First-principles data

Compound, Symmetry, System, Method, Calculated E_gap [eV], experimental value
tetragonal FeCoBaAs₂, I-4m2, -, GGA-PBEsol, 0.00, -
tetragonal HfSiO₄, I4₁/amd, under uniaxial strain of +3.6% in the [100] direction, GGA-PBE, 5.17, unstrained HfSiO4 (amorphous): band gap 6.0 eV
trigonal AlGa₇As₈, P3m1, -, HSE06@PBE, 1.31, -
orthorhombic Pb₂Sr₂O₃S, Fmm2, -, HSE06@PBE, 1.28, -
trigonal Zn₄MnS₅, P3m1, "P3m1 site ordering, fraction of unlike pairs = 20%", GGA-PBE, 0.38, -
wurtzite ZnSe, P63mc, -, GGA-PBE, 1.20, "band gap 2.83 eV (wurtzite, 300 K)"
orthorhombic Al₂B₄N₅P, Amm2, -, HSE06@PBE, 1.73, -
orthorhombic Sn₂MgO₅, Cmcm, -, GGA-PBE, 2.01, -
trigonal Lu₂O₃, P-3m1, -, MS2, 4.53, "Lu2O3 (cubic, Ia-3): band gap 5.8 eV"
trigonal WTi₂Ta₃N₆, P3, (0001) in-plane biaxial strain of +2.4%, DFT-LDA, 0.00, -
hexagonal ZnLiB₂, P-6m2, at p = 6 GPa, RPBE+D3, 0.00, -
Li2AlInTe4, I-4, -, PBEsol+D3(BJ), 1.81, -
rhombohedral Zn₃CS, R32, -, HSE06@PBE, 2.32, -
cubic BAs, F-43m, -, WC, 1.10, band gap 1.82 eV (zincblende)
rhombohedral SnZn₂GeO₆, R3, -, GGA-PBE, 2.04, -
InGaN2, P-4m2, -, GGA-PBEsol, 0.29, "In0.5Ga0.5N (alloy, wurtzite, P63mc): band gap 1.75 eV (film, 295 K, optical absorption)"
monoclinic Bi₂Cd₃S₂Cl₈, C2/m, -, DFT-LDA, 2.23, -
KNbO3, P4mm, -0.75% uniaxial strain along [110], WC, 1.43, -
Y3In2N5, R-3m, on the lattice of Sc3In2N5, GGA-PBEsol, 0.52, -
CoCu3, R-3m, -, GGA-PBEsol, 0.00, -
monoclinic SnGe₃O₈, C2/m, lattice parameters set to SnSi₃O₈ values, GGA-PBEsol, 2.83, -
monoclinic Co₃Mn, P2/m, -, GGA-PBE, 0.00, -
orthorhombic AlGa₃As₃P, Amm2, -, r2SCAN meta-GGA, 1.38, -
Ge2Ga2Te5, P-3m1, -, LDA (VWN), 0.00, -